Calculated properties

[HSE03] wurtzite InP [P6_3mc]: calculated smallest direct gap = 1.151 eV [measured: InP (P63mc): band gap 1.42 eV (nanostructure, 300 K, photoluminescence)]
[PBE] YSi2TaO8 [I-4m2], -1% uniaxial strain along [100]: calculated smallest direct gap = 3.530 eV
[HSE06@PBE] WS2, two-dimensional crystal, ε_biax = +0.8% in plane: calculated smallest direct gap = 2.197 eV
[PBE0@PBE] rhombohedral GaAlO3 [R-3c]: calculated smallest direct gap = 5.477 eV [measured: GaAlO3 (alloy, R-3c): band gap 6.45 eV (film, XPS energy-loss onset)]
[LDA] BaHF [F-43m]: calculated smallest direct gap = 3.474 eV
[HSEsol] cubic MgLiN [F-43m]: calculated smallest direct gap = 3.423 eV [measured: MgLiN (alloy, Fm-3m): band gap 3.3 eV]
[PBE+D3] monoclinic SnSSe [C2/m]: calculated smallest direct gap = 1.040 eV
[PBEsol] trigonal ordered Ga0.75Al0.25N [P3m1], (0001) biaxial strain, ε = -0.5%: calculated smallest direct gap = 2.595 eV [measured: Ga0.75Al0.25N (alloy, P63mc): band gap 3.95 eV (film, 106 nm, 300 K, spectroscopic ellipsometry)]
[PBE] GeSi5C6 [P31m], -0.5% biaxial strain in the (10-10) plane: calculated smallest direct gap = 2.360 eV
[HSE06@PBE] Hf3ZrO8 [P-42m], +2% biaxial strain in the (001) plane, other dimensions held: calculated smallest direct gap = 6.165 eV
[revPBE] orthorhombic ordered Zr0.25Ti0.75O2 [C222], +1.5% strain applied along the [001] axis: calculated smallest direct gap = 2.280 eV
[r2SCAN] MgBi2TiO6 [R-3], +1.5% biaxial strain in the (0001) plane: calculated smallest direct gap = 2.969 eV